V2Al3Zn3 [C222] was studied in MACE-MPA-0 (machine-learned potential), where its E<sub>f</sub> equals -0.11 eV per atom. AlNb<sub>2</sub>Sb<sub>3</sub> [P-4m2, tetragonal] was studied in DFT (PBEsol) (remark: doubtful), where its room-temperature resistivity equals 36.4 micro-ohm cm. TiAl3-type Pd3In [I4/mmm] (at 5 GPa) was studied in PET-OMat-S (machine-learned potential), where its softest optical mode frequency at q = 0 (negative if unstable) equals 134.1 cm^-1. Cl<sub>6</sub>Fr<sub>2</sub>GaNa [Fm-3m, cubic] was studied in PET-MAD-S 1.6 (machine-learned potential), where its bulk elastic modulus equals 26 GPa. Ca2LiO2Br [R-3m] was studied in SevenNet-0 (machine-learned potential), where its cell volume per atom equals 19.5 Å3/atom. Within hybrid DFT (HSE06), AgIr<sub>2</sub>La<sub>2</sub> [Immm, orthorhombic] is found to have a N(E) within ~0.2 eV of E<sub>F</sub> of 0.466 states/eV per atom. Within PBEsol on HSE06 bands+SOC, ordered Hf<sub>0.5</sub>Zr<sub>0.5</sub>S<sub>2</sub> [P-3m1, trigonal] is found to have a one-third of the trace of the electron mobility tensor at 300 K of 19.16 cm2/V·s, a basal-plane electron mobility at 300 K of 26.85 cm2/V·s, a c-axis electron mobility at 300 K of 3.777 cm2/V·s, a μ<sub>p</sub> at 300 K (isotropic average) of 24.14 cm2/V·s and a μ<sub>h</sub>,c (300 K) of 52.74 cm2/V·s. Within r2SCAN-L, Ag2ZnSiS2TeSe [Cm] is found to have a cell volume per atom of 23.9 Å3/atom. Within DFT (r2SCAN), BCuGaNaO<sub>4</sub> [I-4, tetragonal] is found to have a density of 4.779 g/cm^3, a mean nearest-neighbor separation of 1.714 Å, a cell length a of 4.769 Å, a unit-cell parameter c of 7.060 Å and a mean distance between the sodium site and the 4 closest atoms of 2.315 Å. CdPb<sub>4</sub>Se<sub>2</sub>Te<sub>3</sub> [R3m, rhombohedral] was studied in DFT (PBEsol), where its direction-averaged hole mass m<sub>h</sub> (harmonic mean) equals 0.212 m0. Within HISS, CaIr<sub>4</sub>Y [F-43m, cubic] (+3% biaxial strain in the (001) plane, other dimensions held) (remark: doubtful: this method may have relaxed the cell to another structure than the given one) is found to have a softest optical mode frequency at q = 0 (negative if unstable) of 47.38 cm^-1. Within DFT (PBEsol), AgAs<sub>2</sub>AuBa<sub>2</sub> [Amm2, orthorhombic] is found to have a cell volume per atom of 26.6 Å3/atom. Hf3PbC [Cmcm] was studied in MACE-MPA-0 (machine-learned potential), where its cell volume per atom equals 18.6 Å3/atom. Within DFT (PBEsol), Rb7LiO4 [P-43m] is found to have a cell volume per atom of 23.4 Å3/atom. ClSbSe [C2/m, monoclinic] (+1% biaxial strain in the (100) plane) was studied in r2SCAN+D3(BJ) (remark: without LO-TO splitting), where its highest phonon wavenumber at q = 0 (without LO–TO splitting) equals 230 cm^-1. GdMoN3 [Cmcm] was studied in DFT (PBEsol), where its G<sub>Hill</sub> equals 68.81 GPa, its E<sub>VRH</sub> equals 178.8 GPa, its maximum local spin moment equals 6.857 μ_B, its polycrystalline Poisson's ratio ν (Hill average) equals 0.299, its longitudinal sound velocity v<sub>l</sub> (polycrystalline) equals 5.758 km/s and its transverse sound velocity v<sub>t</sub> of the polycrystalline aggregate equals 3.082 km/s. Within vdW-DF3-opt2, ordered ZnSe<sub>0.25</sub>S<sub>0.75</sub> [P-43m, cubic] is found to have a ZnS–ZnSe mixing energy (F-43m endmembers as reference) of 7.780 meV atom⁻¹. Ru<sub>3</sub>SiZr<sub>2</sub> [P-3m1, trigonal] was studied in PET-OMAD-S (machine-learned potential), where its G<sub>Hill</sub> equals 98.29 GPa, its E<sub>VRH</sub> equals 255.2 GPa, its highest zone-center phonon frequency of the computed cell equals 251.7 cm^-1, its RuSi–RuZr mixing energy (Pm-3m endmembers as reference) equals -11.06 meV atom⁻¹, its polycrystalline Poisson's ratio ν (Hill average) equals 0.298 and its longitudinal sound velocity v<sub>l</sub> (polycrystalline) equals 6.062 km/s. AtH<sub>2</sub>Na<sub>3</sub> [I4/mmm, tetragonal] (+1% biaxial strain in the (001) plane) was studied in DFT (PBEsol) (remark: without LO-TO splitting), where its highest phonon wavenumber at q = 0 (without LO–TO splitting) equals 763 cm^-1. CaPd3B [P4mm] was studied in DFT (PBEsol), where its elastic stiffness constant C<sub>33</sub> equals 193.4 GPa, its elastic stiffness constant C<sub>44</sub> equals 8.80 GPa and its polycrystalline Poisson's ratio ν (Hill average) equals 0.410. Within vdW-DF, NiRuZn<sub>2</sub> [P4/mmm, tetragonal] is found to have an E<sub>f</sub> of -0.10 eV per atom. Within DFT (PBEsol), Ba<sub>2</sub>NbO<sub>6</sub>Sn [Fm-3m, cubic] is found to have a softest optical mode frequency at q = 0 (negative if unstable) of -119.3 cm^-1. IrMoSi [Imma, orthorhombic] was studied in HISS, where its calculated band-gap energy equals 0.00 eV. Within DFT (LDA), As<sub>2</sub>BGaIn<sub>2</sub>Sb<sub>2</sub> [Pmm2, orthorhombic] (on the lattice of In2GaBSb2P2) is found to have a N(E) within ~0.2 eV of E<sub>F</sub> of 0.110 states/eV per atom. Within DFT (PBEsol), ordered In<sub>0.4</sub>Al<sub>0.6</sub>As<sub>0.8</sub>Sb<sub>0.2</sub> [R3m, rhombohedral] is found to have a calculated band-gap energy of 0.27 eV. YFeC [P4/nmm] was studied in DFT (r2SCAN), where its cell volume per atom equals 14.7 Å3/atom. PtSiZr [Pnma, orthorhombic] was studied in DFT (LDA), where its cell volume per atom equals 15.7 Å3/atom. Experimentally, it has a volume of 16.17 Å³/atom (295 K, diffraction). ordered Hf<sub>1.5</sub>Zr<sub>0.5</sub>NS [P3m1, trigonal] was studied in WC, where its N(E) within ~0.2 eV of E<sub>F</sub> equals 0.398 states/eV per atom. ordered Ca<sub>2</sub>NCl<sub>0.5</sub>I<sub>0.5</sub> [P-6m2, hexagonal] (at 8 GPa) was studied in hybrid DFT (HSE06), where its volume change equals -10.36 %. Within DFT (r2SCAN), AuTa [P4/nmm, tetragonal] (4 + 4 superlattice) is found to have an e-ph resistivity at 300 K (I ∥ ab) of 24.26 micro-ohm cm, a phonon-limited electrical resistivity ρ<sub>c</sub> at 300 K of 49.78 micro-ohm cm, an e-ph coupling constant of 0.420 and a conduction-electron mean free path at 300 K of 5.254 nm. AlAs<sub>4</sub>GaIn<sub>4</sub>P<sub>2</sub> [Cm, monoclinic] (+1.5% biaxial strain in the (001) plane, other dimensions held) was studied in DFT (r2SCAN), where its strain energy per atom equals 5.655 meV atom⁻¹ and its average in-plane stress (σ<sub>xx</sub> + σ<sub>yy</sub>)/2 (tensile > 0) equals 2.274 GPa. Within DFT (PBEsol), ScIrCo4 [F-43m] is found to have a magnetic moment per atom of 1.08 μB/atom.